Crystal	Symmetry	Case	Method	Remark	Result	measured
AlAsSe	P2<sub>1</sub>/m	-	r²SCAN+D3(BJ)	-	lattice parameter a 6.360 Å; unit cell dimension b 3.713 Å; c 7.068 Å; calculated density 3.795 g cm⁻³; average nearest-neighbor distance ⟨d<sub>NN</sub>⟩ 2.424 Å; conventional-cell β 108.5 deg	-
Zr-Nb-Ru compound ZrNb<sub>3</sub>Ru	R3m	-	r2SCAN meta-GGA	-	lattice parameter a 4.650 Å; c 14.08 Å; calculated density 8.898 g cm⁻³; average nearest-neighbor distance ⟨d<sub>NN</sub>⟩ 2.761 Å	-
Zn5Ir6Al	Immm	+1% uniaxial strain along [100]	r2SCAN meta-GGA	-	lattice parameter a 4.282 Å; unit cell dimension b 5.976 Å; c 12.72 Å; calculated density 15.38 g cm⁻³; average nearest-neighbor distance ⟨d<sub>NN</sub>⟩ 2.586 Å; shortest Ir–neighbor distance in the first coordination shell 2.570 Å	-
Ga<sub>2</sub>AlN<sub>2</sub>P	P3m1	at 5 GPa	r2SCAN meta-GGA	-	lattice parameter a 3.323 Å; c 8.378 Å; calculated density 4.672 g cm⁻³; average nearest-neighbor distance ⟨d<sub>NN</sub>⟩ 1.999 Å; shortest Ga–neighbor distance in the first coordination shell 1.941 Å; largest Ga–ligand distance in the first coordination shell 2.001 Å	-
silicon(IV) oxide	P2<sub>1</sub>/c	-0.75% biaxial strain in the (100) plane	GGA-PBEsol	doubtful	lattice parameter a 14.02 Å; unit cell dimension b 4.994 Å; c 17.31 Å; strain perpendicular to the (100) plane 0.366 %	-
Pt-Ni compound PtNi<sub>4</sub>	I4/m	+2.4% biaxial strain in the (001) plane	GGA-PBEsol	-	lattice parameter a 5.779 Å; c 3.465 Å; calculated density 12.34 g cm⁻³; average nearest-neighbor distance ⟨d<sub>NN</sub>⟩ 2.496 Å; shortest Ni–neighbor distance in the first coordination shell 2.483 Å; largest Ni–ligand distance in the first coordination shell 2.637 Å	-
zinc copper molybdenum oxide ZnCuMo<sub>2</sub>O<sub>8</sub>	P-1	at 8 GPa	r2SCAN meta-GGA	-	lattice parameter a 4.706 Å; unit cell dimension b 5.553 Å; c 6.153 Å; calculated density 5.901 g cm⁻³; average nearest-neighbor distance ⟨d<sub>NN</sub>⟩ 1.817 Å; shortest O–neighbor distance in the first coordination shell 1.749 Å	-
zirconium titanium oxide ZrTi<sub>3</sub>O<sub>8</sub>	Pm	-1.2% uniaxial strain along [010]	r2SCAN meta-GGA	-	lattice parameter a 4.971 Å; unit cell dimension b 3.014 Å; c 9.621 Å; calculated density 4.181 g cm⁻³; average nearest-neighbor distance ⟨d<sub>NN</sub>⟩ 1.934 Å; shortest Ti–neighbor distance in the first coordination shell 1.877 Å	-
AgCd2GaS4	Pmn21	-1.5% biaxial strain in the (001) plane	r2SCAN meta-GGA	-	lattice parameter a 8.053 Å; unit cell dimension b 6.824 Å; c 6.724 Å; calculated density 4.770 g cm⁻³; average nearest-neighbor distance ⟨d<sub>NN</sub>⟩ 2.368 Å; shortest S–neighbor distance in the first coordination shell 2.273 Å	AgCd2GaS4 (Pmn21): a = 8.139, b = 6.939, c = 6.601 Å (293 K, diffraction, on the paper's own axes); unstrained AgCd2GaS4 (orthorhombic, Pmn21): density = 4.726 g/cm³ (X-ray density)
V-Pd-Pt compound V<sub>3</sub>Pd<sub>2</sub>Pt	P4/mmm	+2.4% uniaxial strain along [110]	r2SCAN meta-GGA	-	lattice parameter a 2.686 Å; c 11.65 Å; calculated density 11.08 g cm⁻³; average nearest-neighbor distance ⟨d<sub>NN</sub>⟩ 2.686 Å; shortest V–neighbor distance in the first coordination shell 2.686 Å; largest V–ligand distance in the first coordination shell 2.745 Å	-
nickel aluminum telluride Ni<sub>6</sub>AlTe<sub>2</sub>	I4mm	+3% uniaxial strain along [001]	r2SCAN meta-GGA	-	lattice parameter a 3.660 Å; c 19.38 Å; calculated density 8.116 g cm⁻³; average nearest-neighbor distance ⟨d<sub>NN</sub>⟩ 2.497 Å; shortest Ni–neighbor distance in the first coordination shell 2.474 Å; largest Ni–ligand distance in the first coordination shell 2.779 Å	-
calcium metavanadate	C2/m	-0.5% uniaxial strain along [010]	r2SCAN meta-GGA	-	lattice parameter a 10.12 Å; unit cell dimension b 3.624 Å; c 7.161 Å; calculated density 3.093 g cm⁻³; average nearest-neighbor distance ⟨d<sub>NN</sub>⟩ 1.780 Å; shortest Ca–neighbor distance in the first coordination shell 2.330 Å	CaV2O6 (C2/m): a = 10.049, b = 3.671, c = 7.033 Å (powder XRD, on the paper's own axes)
PbCd<sub>2</sub>STe<sub>2</sub>	Imm2	-	r2SCAN meta-GGA	-	lattice parameter a 4.489 Å; unit cell dimension b 4.778 Å; c 19.75 Å; calculated density 5.638 g cm⁻³; average nearest-neighbor distance ⟨d<sub>NN</sub>⟩ 2.759 Å	-
Hf-Zr-Co-Bi compound Hf<sub>3</sub>Zr<sub>3</sub>CoBi<sub>2</sub>	P-62m	+1% biaxial strain in the (0001) plane	r2SCAN meta-GGA	-	lattice parameter a 7.921 Å; c 3.616 Å; calculated density 10.87 g cm⁻³; average nearest-neighbor distance ⟨d<sub>NN</sub>⟩ 2.831 Å; shortest Bi–neighbor distance in the first coordination shell 3.037 Å; largest Bi–ligand distance in the first coordination shell 3.123 Å	-
C<sub>3</sub>H<sub>3</sub>BrN<sub>2</sub>Se<sub>3</sub>	P2<sub>1</sub>/m	-	HSE06+D3	doubtful: two programs disagree under rVV10	lattice parameter a 7.000 Å	-
Ga7P4Sb3	R3m	-0.75% biaxial strain in the (11-20) plane	r2SCAN meta-GGA	-	lattice parameter a 4.045 Å; c 69.33 Å; calculated density 4.925 g cm⁻³; average nearest-neighbor distance ⟨d<sub>NN</sub>⟩ 2.419 Å; shortest Sb–neighbor distance in the first coordination shell 2.548 Å; largest Sb–ligand distance in the first coordination shell 2.639 Å	-